Relaxed structures from a DFT study of Cr on Ga's site in GaP (F-43m)

They can include metastable forms and reference structures, such as a clean host or a free molecule. Learned potentials proposed many of the starting structures, and made any amorphous part.

A periodic cell (CrGa63P64, atomic moments summing to 2.6 μB), relaxed in r2SCAN:
128
Lattice="-10.904 0 10.904 0 10.904 10.904 -10.904 10.904 0" pbc="T T T"
Ga -5.455 5.455 -0.001
Ga -2.715 0.009 2.715
Ga -5.452 2.727 2.727
Ga -8.177 5.452 2.726
Ga -10.899 8.194 2.719
Ga -5.446 8.174 2.726
Ga -10.895 13.615 2.724
Ga -8.132 10.899 2.772
P -4.087 4.088 4.088
P -6.814 6.814 4.09
P -9.533 9.539 4.098
P -12.264 12.266 4.094
Ga -10.905 5.455 5.449
Ga -2.726 8.174 5.446
Ga -5.452 0.005 5.452
Ga -8.177 2.727 5.451
Ga -2.727 2.726 5.452
Ga -5.452 5.451 5.451
Ga -0.001 5.455 5.454
Ga -13.629 8.177 5.451
Ga -8.178 8.174 5.458
Ga -10.901 10.902 5.455
Ga -5.453 10.903 5.451
P -6.816 4.088 6.817
P -9.542 6.81 6.819
P -4.09 6.814 6.814
P -12.267 9.538 6.815
P -6.815 9.54 6.816
P -14.992 12.264 6.816
P -9.54 12.269 6.816
P -12.267 14.992 6.814
Ga -2.773 10.903 8.13
Ga -8.19 0.009 8.188
Ga -5.452 2.727 8.177
Ga -8.184 5.444 8.183
Ga -13.629 5.451 8.178
Ga -2.727 5.452 8.177
Ga -16.356 8.177 8.178
Ga -10.904 8.177 8.179
Ga -5.457 8.175 8.178
Ga -13.629 10.902 8.179
Ga -8.179 10.904 8.178
Ga -10.903 13.632 8.179
Ga -5.455 13.631 8.174
P -9.549 4.071 9.545
P -12.266 6.813 9.541
P -6.819 6.81 9.542
P -14.993 9.538 9.541
P -9.541 9.54 9.542
P -4.096 9.542 9.533
P -17.714 12.266 9.544
P -12.268 12.268 9.54
P -6.817 12.269 9.54
P -14.994 14.992 9.541
P -9.54 14.997 9.539
P -12.268 17.72 9.539
Cr -10.913 0.101 10.899
Ga -10.904 5.448 10.903
Ga -5.45 5.455 10.903
Ga -19.091 8.195 10.909
Ga -13.629 8.178 10.904
Ga -8.18 8.177 10.904
Ga -2.713 8.2 10.898
Ga -16.353 10.902 10.907
Ga -10.905 10.906 10.903
Ga -5.455 10.903 10.901
Ga -19.086 13.613 10.913
Ga -13.629 13.632 10.905
Ga -8.179 13.632 10.903
Ga -2.729 13.619 10.89
Ga -10.904 16.36 10.904
P -12.227 20.478 12.238
P -12.262 4.071 12.259
P -14.989 6.81 12.265
P -9.542 6.812 12.266
P -17.71 9.539 12.275
P -12.266 9.54 12.266
P -6.816 9.539 12.266
P -20.395 12.217 12.32
P -14.992 12.269 12.268
P -9.541 12.267 12.267
P -4.093 12.267 12.263
P -17.719 14.99 12.268
P -12.268 14.997 12.268
P -6.814 14.992 12.266
P -14.985 17.73 12.262
P -9.539 17.719 12.269
Ga -13.624 5.444 13.624
Ga -8.179 5.45 13.629
Ga -10.904 8.177 13.628
Ga -5.452 8.178 13.628
Ga -13.63 10.904 13.629
Ga -8.179 10.902 13.628
Ga -16.354 13.631 13.633
Ga -10.905 13.632 13.628
Ga -13.629 16.363 13.629
P -12.265 6.81 14.988
P -14.992 9.54 14.993
P -9.541 9.539 14.992
P -17.697 12.273 15.014
P -12.268 12.269 14.991
P -6.817 12.264 14.991
P -20.444 14.991 14.994
P -14.991 14.999 14.991
P -9.541 14.992 14.993
P -17.721 17.719 14.991
P -12.263 17.727 14.987
P -14.987 20.446 14.987
Ga -8.18 8.178 16.356
Ga -10.907 10.903 16.352
Ga -19.079 13.631 16.358
Ga -13.633 13.631 16.353
Ga -16.357 16.359 16.355
P -12.275 9.541 17.711
P -15.017 12.274 17.694
P -9.544 12.268 17.713
P -17.721 15 17.72
P -12.269 14.995 17.713
P -20.45 17.73 17.726
P -14.992 17.718 17.719
P -17.725 20.446 17.725
Ga -10.91 8.2 19.094
Ga -10.918 13.619 19.077
Ga -19.083 16.363 19.082
P -12.326 12.237 20.382
P -14.998 14.995 20.442
P -17.725 17.728 20.449
P -20.476 20.48 20.484

A periodic cell (CrGa26P27, atomic moments summing to 2.6 μB), relaxed in r2SCAN:
54
Lattice="-8.178 0 8.178 0 8.178 8.178 -8.178 8.178 0" pbc="T T T"
Ga -2.722 0.021 2.723
Ga -8.177 5.466 2.724
Ga -5.418 8.173 2.761
P -4.087 4.081 4.085
P -6.806 6.807 4.099
P -9.534 9.542 4.096
Ga -2.752 8.172 5.42
Ga -5.455 0.019 5.452
Ga -2.726 2.729 5.454
Ga -5.454 5.436 5.458
Ga -10.904 5.454 5.453
Ga -8.174 8.176 5.454
Ga -5.453 10.908 5.456
P -6.82 4.065 6.819
P -9.535 6.808 6.817
P -4.095 6.81 6.811
P -12.261 9.538 6.822
P -6.817 9.543 6.817
P -9.539 12.271 6.812
Cr -8.177 0.062 8.175
Ga -8.178 5.441 8.176
Ga -13.631 5.467 8.182
Ga -2.719 5.467 8.173
Ga -10.898 8.174 8.18
Ga -5.459 8.174 8.174
Ga -13.632 10.891 8.19
Ga -8.176 10.915 8.177
P -9.533 4.063 9.533
P -12.256 6.81 9.549
P -6.82 6.808 9.537
P -9.537 9.545 9.536
P -4.094 9.538 9.533
P -12.263 12.27 9.542
P -6.813 12.273 9.542
P -9.519 15.021 9.523
P -14.952 9.487 9.583
Ga -10.895 5.436 10.895
Ga -5.454 5.455 10.901
Ga -8.181 8.176 10.898
Ga -16.343 10.892 10.903
Ga -10.9 10.906 10.903
Ga -5.454 10.906 10.899
P -9.543 6.807 12.256
P -6.819 9.54 12.259
P -12.264 9.552 12.272
P -14.989 12.27 12.27
P -9.54 12.272 12.265
P -12.266 14.995 12.266
Ga -8.179 5.466 13.631
Ga -8.194 10.891 13.627
P -9.582 9.499 14.95
P -12.27 12.272 14.993
P -15.006 15.018 15.013
Ga -10.906 10.892 16.34

A periodic cell (CrGa26P27, charge +1, net moment 2 μB), relaxed in HSE06:
54
Lattice="-8.178 0 8.178 0 8.178 8.178 -8.178 8.178 0" pbc="T T T"
Ga -2.717 2.726 0.03
Ga -5.426 5.44 0.024
Ga -2.744 0.05 2.742
Ga -5.455 2.742 2.726
Ga -0.03 2.731 2.72
Ga -8.159 5.439 2.749
P -4.087 4.093 4.087
P -6.814 6.824 4.088
P -9.537 9.545 4.102
Ga -5.436 0.052 5.436
Ga -0.026 5.443 5.428
Ga -5.447 5.463 5.442
Ga -8.15 2.726 5.464
Ga -2.724 2.741 5.452
Ga -10.898 5.455 5.458
Ga -8.175 8.18 5.459
Ga -2.724 8.182 5.458
Ga -5.453 10.9 5.455
P -6.813 4.109 6.811
P -9.539 6.816 6.814
P -4.093 6.823 6.811
P -12.249 9.545 6.819
P -6.816 9.545 6.816
P -9.535 12.269 6.82
Ga -5.458 2.732 8.14
Ga -2.75 5.441 8.149
Ga -8.179 5.462 8.18
Ga -10.894 8.177 8.181
Ga -5.459 8.181 8.176
Ga -8.178 10.901 8.18
Cr -8.167 16.268 8.187
P -9.545 4.105 9.546
P -12.266 6.826 9.546
P -6.812 6.816 9.54
P -15.034 9.518 9.495
P -9.541 9.543 9.542
P -4.104 9.548 9.539
P -12.279 12.254 9.542
P -6.819 12.271 9.537
P -9.561 14.99 9.555
Ga -10.909 5.465 10.91
Ga -5.458 5.456 10.898
Ga -13.629 8.183 10.906
Ga -8.179 8.178 10.895
Ga -10.9 10.904 10.901
P -9.544 6.828 12.267
P -6.82 9.546 12.254
P -12.262 9.551 12.268
P -14.989 12.254 12.259
P -9.542 12.252 12.282
P -12.267 14.992 12.269
P -9.488 9.504 15.049
P -12.253 12.252 14.991
P -14.974 14.988 14.975

A periodic cell (CrGa26P27, net moment 3 μB), relaxed in HSE06:
54
Lattice="-8.178 0 8.178 0 8.178 8.178 -8.178 8.178 0" pbc="T T T"
Ga -2.722 0.025 2.723
Ga -2.713 5.432 2.718
Ga -8.175 5.47 2.727
Ga -8.163 10.887 2.726
Ga -5.414 8.166 2.765
P -4.088 4.083 4.088
P -6.804 6.807 4.104
P -9.537 9.545 4.098
Ga -2.761 8.172 5.416
Ga -5.456 0.024 5.455
Ga -5.459 5.431 5.465
Ga -10.904 5.454 5.453
Ga -8.174 8.176 5.455
Ga -10.899 10.913 5.458
P -6.824 4.06 6.822
P -9.536 6.81 6.819
P -4.099 6.812 6.808
P -12.258 9.543 6.82
P -6.815 9.544 6.817
P -9.536 12.279 6.818
Cr -8.179 0.064 8.179
Ga -8.178 5.439 8.179
Ga -13.63 5.472 8.183
Ga -2.721 5.474 8.172
Ga -10.9 8.174 8.182
Ga -5.455 8.177 8.176
Ga -13.632 10.886 8.19
Ga -8.176 10.913 8.18
P -9.533 4.058 9.534
P -6.817 6.809 9.538
P -9.539 9.543 9.54
P -4.093 9.546 9.536
P -12.264 12.273 9.535
P -6.815 12.28 9.541
P -9.52 15.02 9.53
P -12.253 6.808 9.553
P -14.944 9.486 9.591
Ga -5.452 5.453 10.904
Ga -8.179 8.177 10.9
Ga -10.901 10.912 10.901
Ga -5.457 10.91 10.899
P -9.547 6.812 12.256
P -6.82 9.546 12.262
P -12.266 9.558 12.267
P -14.998 12.273 12.271
P -9.539 12.277 12.262
P -12.267 15.002 12.267
Ga -8.181 5.474 13.633
Ga -13.632 10.912 13.633
Ga -8.2 10.892 13.626
P -9.592 9.503 14.938
P -12.272 12.275 14.997
P -15.005 15.021 15.014
Ga -10.905 10.89 16.335

A periodic cell (CrGa26P27, charge -1, net moment 4 μB), relaxed in HSE06:
54
Lattice="-8.178 0 8.178 0 8.178 8.178 -8.178 8.178 0" pbc="T T T"
Cr -8.169 8.178 0.008
P -4.09 4.091 4.088
P -6.813 6.816 4.074
P -9.537 9.543 4.074
Ga -8.177 8.178 5.44
Ga -10.91 10.89 5.448
Ga -5.453 5.467 5.453
Ga -8.168 13.622 5.453
P -6.811 4.091 6.812
P -9.544 6.819 6.815
P -4.072 6.816 6.814
P -12.285 9.542 6.82
P -6.811 9.54 6.811
P -9.548 12.256 6.808
Ga -8.178 5.452 8.178
Ga -10.918 8.179 8.181
Ga -5.438 8.179 8.176
Ga -13.64 10.912 8.206
Ga -8.178 10.906 8.178
Ga -10.897 13.626 8.19
P -9.544 4.092 9.544
P -12.284 6.816 9.542
P -6.811 6.819 9.543
P -9.544 9.54 9.545
P -4.069 9.541 9.537
P -12.267 12.271 9.541
P -6.808 12.258 9.548
P -9.52 14.948 9.524
P -14.973 9.576 9.569
Ga -10.905 5.467 10.901
Ga -13.641 8.217 10.894
Ga -8.179 8.179 10.915
Ga -16.331 10.916 10.898
Ga -10.913 10.908 10.914
Ga -5.448 10.89 10.905
Ga -13.623 13.633 10.91
Ga -8.191 13.623 10.902
Ga -10.871 16.334 10.873
P -9.543 6.816 12.28
P -12.264 9.534 12.27
P -6.818 9.543 12.283
P -14.99 12.271 12.267
P -9.54 12.269 12.27
P -12.265 15.014 12.269
Ga -10.889 8.217 13.642
Ga -13.619 10.909 13.622
Ga -8.205 10.911 13.64
Ga -10.909 13.631 13.625
Ga -13.663 16.334 13.661
P -9.552 9.566 14.975
P -12.264 12.27 14.996
P -15.016 14.947 15.006
Ga -10.89 10.909 16.326
Ga -13.637 13.626 16.341

A periodic cell (CrGa26P27, charge -2, net moment 5 μB), relaxed in HSE06:
54
Lattice="-8.178 0 8.178 0 8.178 8.178 -8.178 8.178 0" pbc="T T T"
P -4.089 4.099 4.089
P -6.815 6.819 4.07
P -9.545 9.546 4.077
Ga -8.178 8.181 5.437
Ga -5.462 5.469 5.459
Ga -10.897 10.909 5.458
P -6.811 4.075 6.812
P -9.542 6.814 6.814
P -4.071 6.816 6.814
P -12.278 9.546 6.81
P -6.811 9.545 6.813
P -9.541 12.288 6.815
Ga -8.178 5.438 8.178
Ga -10.918 8.181 8.178
Ga -5.436 8.181 8.177
Ga -13.649 10.887 8.221
Ga -8.178 10.923 8.178
Ga -10.889 13.649 8.222
Cr -8.172 16.321 8.184
P -9.543 4.075 9.544
P -12.284 6.818 9.541
P -6.813 6.815 9.542
P -9.542 9.545 9.545
P -4.077 9.546 9.547
P -14.996 9.55 9.538
P -12.27 12.263 9.533
P -6.816 12.29 9.54
P -9.562 14.983 9.561
Ga -10.896 5.468 10.895
Ga -13.656 8.232 10.877
Ga -8.178 8.18 10.92
Ga -16.313 10.886 10.884
Ga -10.917 10.912 10.921
Ga -5.46 10.91 10.896
Ga -13.625 13.616 10.91
Ga -8.224 13.651 10.888
Ga -10.895 16.318 10.895
P -9.542 6.817 12.285
P -12.265 9.522 12.269
P -6.809 9.546 12.279
P -15.001 12.263 12.264
P -9.528 12.261 12.273
P -12.266 14.992 12.268
Ga -13.613 10.912 13.616
Ga -10.909 13.613 13.624
Ga -16.312 13.65 13.645
Ga -13.64 16.319 13.639
Ga -10.875 8.231 13.659
Ga -8.222 10.882 13.653
P -9.531 9.542 15.003
P -12.261 12.261 15.005
P -14.973 14.984 14.972
Ga -10.881 10.883 16.312
Ga -13.646 13.65 16.31

A periodic cell (CrGa26P27, charge +3), relaxed in HSE06:
54
Lattice="-8.178 0 8.178 0 8.178 8.178 -8.178 8.178 0" pbc="T T T"
Ga -2.717 2.731 0.028
Ga -5.442 5.455 0.023
Ga -2.738 0.016 2.736
Ga -5.44 2.748 2.725
Ga -0.028 2.729 2.721
Ga -8.164 5.455 2.732
P -4.083 4.094 4.085
P -6.819 6.805 4.088
P -9.545 9.529 4.092
Ga -5.435 0.035 5.436
Ga -2.724 2.742 5.439
Ga -0.025 5.451 5.441
Ga -8.154 2.742 5.459
Ga -10.908 5.459 5.456
Ga -5.449 5.477 5.45
Ga -8.186 8.199 5.452
Ga -5.46 10.919 5.459
P -6.812 4.102 6.812
P -9.546 6.793 6.814
P -4.088 6.809 6.818
P -12.259 9.541 6.809
P -6.82 9.516 6.82
P -9.542 12.249 6.811
Ga -5.454 2.741 8.149
Ga -2.735 5.45 8.159
Ga -8.18 5.478 8.182
Ga -10.901 8.209 8.168
Ga -5.454 8.2 8.186
Ga -8.176 10.926 8.175
Cr -8.162 16.295 8.184
P -9.542 4.093 9.544
P -12.264 6.812 9.538
P -6.811 6.796 9.547
P -15.041 9.492 9.472
P -9.538 9.526 9.539
P -4.093 9.532 9.545
P -12.271 12.25 9.544
P -6.814 12.249 9.543
P -9.525 15.02 9.517
Ga -10.903 5.483 10.906
Ga -5.458 5.455 10.909
Ga -13.634 8.194 10.905
Ga -8.169 8.21 10.902
Ga -10.902 10.923 10.904
P -9.535 6.815 12.265
P -12.266 9.535 12.271
P -6.811 9.542 12.262
P -15 12.241 12.266
P -9.544 12.249 12.273
P -12.273 14.976 12.272
Ga -10.899 8.193 13.641
P -12.267 12.239 15.001
P -15.018 15.03 15.017
P -9.462 9.479 15.06

A periodic cell (CrGa26P27, charge -3, net moment 2 μB), relaxed in HSE06:
54
Lattice="-8.178 0 8.178 0 8.178 8.178 -8.178 8.178 0" pbc="T T T"
Ga -2.739 5.458 2.724
P -4.09 4.076 4.092
P -6.814 6.815 4.071
P -9.53 9.529 4.069
Ga -8.16 8.176 5.446
Ga -10.918 10.852 5.443
Ga -5.455 5.466 5.455
Ga -8.18 13.605 5.473
P -6.81 4.102 6.813
P -9.551 6.831 6.823
P -4.061 6.805 6.817
P -12.297 9.539 6.824
P -6.796 9.548 6.808
P -9.557 12.226 6.807
Cr -8.165 0.065 8.159
Ga -8.173 5.461 8.184
Ga -10.934 8.173 8.189
Ga -5.432 8.177 8.172
Ga -13.639 10.919 8.216
Ga -8.17 10.892 8.186
Ga -10.852 13.626 8.194
Ga -5.496 13.612 8.157
P -9.425 14.97 9.446
P -12.3 6.805 9.533
P -6.803 6.838 9.538
P -4.052 9.532 9.536
P -12.258 12.292 9.544
P -9.55 4.097 9.55
P -9.556 9.535 9.551
P -14.984 9.595 9.58
P -6.798 12.234 9.564
Ga -10.827 16.281 10.842
Ga -13.66 8.213 10.889
Ga -8.18 8.178 10.923
Ga -5.437 10.849 10.918
Ga -16.329 10.924 10.917
Ga -10.908 10.911 10.915
Ga -8.185 13.626 10.874
Ga -13.611 13.654 10.917
P -9.55 6.806 12.283
P -12.264 9.532 12.263
P -6.814 9.527 12.298
P -14.983 12.3 12.261
P -9.545 12.298 12.26
P -12.268 15.058 12.271
Ga -10.88 8.206 13.643
Ga -13.628 10.914 13.615
Ga -8.202 10.923 13.623
Ga -10.922 13.651 13.619
Ga -13.693 16.279 13.708
P -9.566 9.598 14.951
P -12.269 12.286 14.983
P -15.103 14.936 15.064
Ga -10.899 10.917 16.326

A periodic cell (CrGa26P27, charge -3, net moment 4 μB), relaxed in HSE06:
54
Lattice="-8.178 0 8.178 0 8.178 8.178 -8.178 8.178 0" pbc="T T T"
Cr -8.172 8.177 0.004
P -4.088 4.097 4.088
P -6.815 6.82 4.074
P -9.539 9.546 4.081
Ga -8.171 8.172 5.442
Ga -5.457 5.46 5.456
Ga -10.898 10.9 5.459
P -6.811 4.085 6.812
P -9.538 6.821 6.818
P -4.073 6.819 6.815
P -12.277 9.545 6.817
P -6.811 9.552 6.812
P -9.538 12.282 6.816
Ga -8.178 5.434 8.18
Ga -10.914 8.173 8.184
Ga -5.441 8.172 8.171
Ga -13.646 10.891 8.222
Ga -8.178 10.904 8.178
Ga -10.886 13.639 8.217
P -9.543 4.084 9.548
P -12.283 6.822 9.54
P -6.816 6.822 9.539
P -4.078 9.545 9.539
P -9.542 9.551 9.546
P -12.269 12.273 9.537
P -6.818 12.283 9.54
P -9.551 14.981 9.549
P -14.981 9.56 9.552
Ga -10.901 5.461 10.897
Ga -13.649 8.219 10.886
Ga -8.184 8.17 10.915
Ga -16.311 10.889 10.889
Ga -10.916 10.905 10.918
Ga -5.459 10.9 10.896
Ga -13.628 13.62 10.907
Ga -8.219 13.644 10.886
Ga -10.886 16.318 10.888
P -9.542 6.818 12.283
P -12.265 9.536 12.269
P -6.816 9.545 12.277
P -14.997 12.273 12.264
P -9.533 12.271 12.272
P -12.266 15.001 12.267
Ga -13.617 10.905 13.617
Ga -8.222 10.887 13.649
Ga -16.316 13.64 13.646
Ga -10.906 13.618 13.627
Ga -13.647 16.318 13.646
Ga -10.884 8.217 13.65
P -9.546 9.553 14.987
P -12.262 12.27 15
P -14.984 14.98 14.983
Ga -10.884 10.889 16.312
Ga -13.649 13.641 16.315

A periodic cell (CrGa26P27, charge +3, net moment 2 μB), relaxed in HSE06:
54
Lattice="-8.178 0 8.178 0 8.178 8.178 -8.178 8.178 0" pbc="T T T"
Ga -2.72 2.739 0.033
Ga -5.431 5.444 0.026
Ga -2.748 0.03 2.746
Ga -5.446 2.749 2.732
Ga -0.032 2.74 2.726
Ga -8.157 5.445 2.745
P -4.088 4.094 4.09
P -6.819 6.812 4.09
P -9.549 9.539 4.094
Ga -5.43 0.03 5.431
Ga -2.732 2.745 5.445
Ga -0.026 5.443 5.433
Ga -5.451 5.481 5.447
Ga -8.149 2.738 5.457
Ga -10.9 5.456 5.455
Ga -8.189 8.206 5.451
P -6.81 4.1 6.809
P -9.543 6.796 6.813
P -4.095 6.814 6.816
P -12.259 9.538 6.806
P -6.819 9.522 6.818
P -9.542 12.25 6.811
Ga -5.452 2.74 8.143
Ga -2.748 5.442 8.146
Ga -8.177 5.477 8.178
Ga -10.902 8.206 8.168
Ga -5.454 8.207 8.188
Ga -8.178 10.925 8.177
Cr -8.168 16.285 8.188
P -9.544 4.101 9.547
P -12.262 6.811 9.54
P -6.812 6.798 9.544
P -15.023 9.528 9.507
P -9.536 9.522 9.538
P -4.097 9.54 9.55
P -12.27 12.245 9.541
P -6.814 12.249 9.544
P -9.556 14.987 9.547
Ga -10.905 5.481 10.908
Ga -5.456 5.454 10.901
Ga -13.628 8.194 10.904
Ga -8.167 8.207 10.904
Ga -10.9 10.919 10.901
P -9.536 6.814 12.264
P -12.265 9.534 12.27
P -6.806 9.54 12.262
P -14.992 12.245 12.263
P -9.541 12.241 12.273
P -12.266 14.968 12.267
Ga -10.899 8.193 13.635
Ga -13.634 10.919 13.633
P -9.5 9.515 15.038
P -12.261 12.241 14.994
P -14.982 14.988 14.984

A periodic cell (CrGa26P27, charge +1, net moment 2 μB), relaxed in DD-RSH-CAM:
54
Lattice="-8.178 0 8.178 0 8.178 8.178 -8.178 8.178 0" pbc="T T T"
Ga -2.713 2.725 0.022
Ga -5.422 5.44 0.025
Ga -5.456 2.744 2.725
Ga -0.025 2.732 2.718
Ga -2.758 0.063 2.754
Ga -8.158 5.44 2.753
P -4.087 4.093 4.087
P -6.81 6.826 4.086
P -9.533 9.549 4.105
Ga -5.423 0.065 5.422
Ga -0.027 5.443 5.423
Ga -5.448 5.463 5.442
Ga -8.16 2.725 5.468
Ga -2.723 2.743 5.452
Ga -10.894 5.453 5.462
Ga -8.173 8.178 5.458
Ga -5.453 10.899 5.456
P -6.814 4.108 6.809
P -9.537 6.817 6.816
P -4.093 6.827 6.806
P -12.246 9.549 6.822
P -6.815 9.544 6.816
P -9.534 12.269 6.82
Ga -5.459 2.733 8.145
Ga -2.755 5.441 8.146
Ga -8.179 5.459 8.18
Ga -10.895 8.175 8.182
Ga -5.458 8.179 8.174
Ga -8.178 10.9 8.18
Cr -8.165 16.237 8.189
P -9.547 4.104 9.545
P -6.815 6.817 9.538
P -15.029 9.523 9.499
P -9.541 9.543 9.542
P -4.106 9.553 9.534
P -12.277 12.254 9.544
P -6.82 12.272 9.536
P -12.267 6.828 9.55
P -9.597 14.974 9.59
Ga -10.909 5.465 10.91
Ga -5.461 5.455 10.895
Ga -13.631 8.192 10.904
Ga -8.181 8.177 10.896
Ga -10.899 10.902 10.902
P -9.55 6.831 12.268
P -12.262 9.552 12.268
P -6.825 9.552 12.252
P -14.988 12.254 12.26
P -9.543 12.253 12.281
P -12.267 14.982 12.269
Ga -10.898 8.194 13.639
P -14.938 14.972 14.941
P -9.489 9.504 15.049
P -12.255 12.252 14.99

A periodic cell (CrGa26P27, net moment 3 μB), relaxed in DD-RSH-CAM:
54
Lattice="-8.178 0 8.178 0 8.178 8.178 -8.178 8.178 0" pbc="T T T"
Ga -2.722 0.024 2.723
Ga -2.711 5.429 2.716
Ga -8.174 5.467 2.728
Ga -8.16 10.888 2.728
Ga -5.408 8.162 2.772
P -4.088 4.084 4.089
P -6.804 6.805 4.106
P -9.536 9.546 4.098
Ga -2.768 8.167 5.409
Ga -5.455 0.024 5.456
Ga -2.721 2.734 5.457
Ga -5.461 5.428 5.466
Ga -10.904 5.455 5.453
Ga -8.174 8.176 5.455
Ga -5.456 10.913 5.456
P -6.825 4.058 6.823
P -9.536 6.811 6.819
P -4.101 6.81 6.809
P -12.258 9.544 6.82
P -6.816 9.544 6.818
P -9.537 12.277 6.817
Cr -8.181 0.076 8.177
Ga -8.178 5.438 8.179
Ga -13.629 5.468 8.184
Ga -2.722 5.471 8.172
Ga -10.9 8.174 8.181
Ga -5.455 8.177 8.177
Ga -13.63 10.888 8.193
Ga -8.176 10.912 8.18
P -9.532 4.056 9.533
P -6.817 6.81 9.538
P -9.539 9.543 9.54
P -4.093 9.546 9.536
P -12.263 12.275 9.536
P -6.814 12.278 9.542
P -9.525 15.012 9.534
P -12.25 6.806 9.553
P -14.931 9.494 9.604
Ga -5.453 5.453 10.903
Ga -8.179 8.176 10.9
Ga -10.9 10.913 10.899
Ga -5.456 10.909 10.9
P -9.547 6.81 12.255
P -6.82 9.546 12.262
P -12.267 9.564 12.266
P -14.997 12.275 12.272
P -9.54 12.279 12.261
P -12.267 15.002 12.267
Ga -8.181 5.472 13.633
Ga -8.201 10.895 13.623
P -9.608 9.515 14.922
P -12.273 12.277 14.996
P -15 15.013 15.011
Ga -10.908 10.893 16.334

A periodic cell (CrGa26P27, charge -1, net moment 4 μB), relaxed in DD-RSH-CAM:
54
Lattice="-8.178 0 8.178 0 8.178 8.178 -8.178 8.178 0" pbc="T T T"
Cr -8.168 8.178 0.009
P -4.09 4.09 4.088
P -6.813 6.816 4.075
P -9.539 9.542 4.074
Ga -8.177 8.179 5.44
Ga -10.91 10.889 5.448
Ga -5.452 5.466 5.452
P -6.81 4.093 6.811
P -9.543 6.821 6.815
P -4.073 6.815 6.814
P -12.285 9.541 6.817
P -6.811 9.539 6.812
P -9.549 12.256 6.807
Ga -8.178 5.453 8.178
Ga -10.918 8.179 8.18
Ga -5.438 8.179 8.176
Ga -13.635 10.916 8.203
Ga -8.178 10.907 8.178
Ga -10.901 13.622 8.191
P -9.545 4.093 9.544
P -12.284 6.815 9.542
P -6.811 6.82 9.542
P -9.543 9.54 9.544
P -4.069 9.541 9.539
P -12.266 12.271 9.543
P -6.807 12.258 9.549
P -9.537 14.939 9.54
P -14.96 9.593 9.581
Ga -10.906 5.466 10.902
Ga -13.637 8.214 10.898
Ga -8.178 8.179 10.916
Ga -16.334 10.92 10.904
Ga -10.912 10.907 10.913
Ga -5.447 10.889 10.906
Ga -13.622 13.634 10.91
Ga -8.193 13.62 10.905
Ga -10.876 16.331 10.879
P -9.543 6.815 12.279
P -12.264 9.535 12.27
P -6.816 9.542 12.283
P -14.988 12.271 12.267
P -9.542 12.269 12.27
P -12.265 15.012 12.269
Ga -10.893 8.214 13.639
Ga -13.62 10.908 13.624
Ga -8.203 10.914 13.634
Ga -16.345 13.619 13.628
Ga -10.91 13.632 13.625
Ga -13.658 16.331 13.655
P -9.565 9.582 14.963
P -12.264 12.27 14.994
P -15 14.937 14.99
Ga -10.896 10.912 16.329
Ga -13.634 13.622 16.34

A periodic cell (CrGa26P27, charge -2, net moment 5 μB), relaxed in DD-RSH-CAM:
54
Lattice="-8.178 0 8.178 0 8.178 8.178 -8.178 8.178 0" pbc="T T T"
P -4.089 4.1 4.089
P -6.814 6.818 4.069
P -9.546 9.547 4.077
Ga -8.178 8.181 5.436
Ga -5.461 5.469 5.458
Ga -10.897 10.91 5.458
P -6.81 4.076 6.811
P -9.542 6.815 6.814
P -4.071 6.816 6.814
P -12.278 9.548 6.809
P -6.812 9.545 6.813
P -9.541 12.289 6.815
Ga -8.178 5.437 8.178
Ga -10.919 8.181 8.178
Ga -5.435 8.181 8.177
Ga -13.648 10.887 8.22
Ga -8.178 10.923 8.178
Ga -10.891 13.648 8.223
Cr -8.172 16.321 8.185
P -9.545 4.076 9.545
P -12.285 6.818 9.541
P -6.814 6.816 9.542
P -9.542 9.545 9.544
P -4.077 9.548 9.547
P -14.99 9.556 9.543
P -12.27 12.262 9.533
P -6.816 12.291 9.54
P -9.57 14.978 9.568
Ga -10.897 5.469 10.895
Ga -13.655 8.232 10.878
Ga -8.178 8.18 10.921
Ga -16.313 10.887 10.885
Ga -10.917 10.911 10.922
Ga -5.46 10.911 10.896
Ga -13.625 13.615 10.909
Ga -8.225 13.65 10.889
Ga -10.897 16.318 10.897
P -9.542 6.816 12.286
P -12.264 9.521 12.269
P -6.809 9.548 12.278
P -15.002 12.262 12.264
P -9.527 12.26 12.274
P -12.266 14.991 12.268
Ga -13.613 10.912 13.616
Ga -16.311 13.649 13.644
Ga -10.908 13.612 13.625
Ga -13.638 16.319 13.637
Ga -10.876 8.231 13.658
Ga -8.221 10.882 13.653
P -9.536 9.547 14.998
P -12.26 12.26 15.006
P -14.966 14.978 14.965
Ga -10.881 10.883 16.313
Ga -13.645 13.649 16.309

A periodic cell (CrGa26P27, charge +3), relaxed in DD-RSH-CAM with forces of up to 0.16 eV/Å left:
54
Lattice="-8.178 0 8.178 0 8.178 8.178 -8.178 8.178 0" pbc="T T T"
Ga -2.712 2.727 0.027
Ga -5.436 5.451 0.025
Ga -2.744 0.02 2.74
Ga -0.03 2.729 2.72
Ga -5.446 2.754 2.723
Ga -8.169 5.457 2.736
P -4.087 4.091 4.09
P -6.817 6.813 4.087
P -9.548 9.533 4.094
Ga -5.434 0.038 5.434
Ga -2.722 2.746 5.446
Ga -0.028 5.448 5.434
Ga -5.452 5.48 5.449
Ga -8.157 2.733 5.465
Ga -10.908 5.457 5.454
Ga -8.189 8.2 5.452
P -6.812 4.1 6.809
P -9.547 6.792 6.814
P -4.091 6.816 6.813
P -12.257 9.543 6.807
P -6.818 9.515 6.818
P -9.539 12.254 6.817
Ga -5.458 2.738 8.149
Ga -8.177 5.477 8.18
Ga -2.741 5.453 8.157
Ga -10.902 8.208 8.167
Ga -5.454 8.201 8.189
Ga -8.177 10.919 8.176
Cr -8.152 16.27 8.184
P -9.542 4.097 9.544
P -12.261 6.815 9.542
P -6.812 6.795 9.548
P -15.05 9.5 9.468
P -9.539 9.522 9.54
P -4.098 9.537 9.548
P -12.271 12.247 9.541
P -6.822 12.253 9.54
P -9.532 15.022 9.519
Ga -10.906 5.477 10.906
Ga -5.455 5.455 10.908
Ga -13.638 8.204 10.895
Ga -8.166 8.209 10.903
Ga -10.902 10.92 10.903
P -9.54 6.817 12.261
P -12.263 9.531 12.272
P -6.807 9.546 12.258
P -14.998 12.241 12.264
P -9.542 12.243 12.275
P -12.274 14.976 12.273
Ga -10.885 8.204 13.649
Ga -13.635 10.917 13.635
P -12.263 12.237 15.001
P -15.007 15.017 15.005
P -9.456 9.482 15.071
